crystal & space group & system & functional & remark & net spin moment [μB per atom] & experiment \\
\hline
BaTiMnP$_2$O & Pmmm & - & r2SCAN & - & 0.6 & - \\
Y3Fe2In & P4/mmm & - & LDA & - & 0.4 & - \\
L12 CrPt3 & Pm-3m & -0.75% biaxial strain in the (001) plane & r2SCAN & - & 0.7 & unstrained Cr0.25Pt0.75 (Pm-3m): saturation moment per atom 0.63 μB (spontaneous magnetization) \\
Hf$_2$CrN & R$\bar{3}$m & - & HSE03 & - & 1.1 & - \\
Co2Pt8ZnCd & I4/mmm & at 15 GPa & MVS & - & 0.5 & - \\
CdRhNiHg & F$\bar{4}$3m & at the lattice parameters of CdRhNiIn & rSCAN & - & 0.0 & - \\
CoPtCu$_{10}$ & C2/m & - & vdW-DF-cx & - & 0.1 & - \\
NbIrCo4 & F-43m & - & LDA (VWN) & - & 0.9 & - \\
MoAu$_6$Al & P4/mmm & - & HSE06 & not the ground state & 0.5 & - \\
LiLu2RuO6 & P21/c & -2.4% uniaxial strain along [010] & r2SCAN & - & 0.3 & - \\
MnPd$_2$PtO$_6$ & Cmmm & - & PBEsol+SOC & - & 0.4 & - \\
FePt & Amm2 & - & PBEsol+SOC & - & 1.6 & FePt (P4/mmm): net moment 1.7 μB/atom \\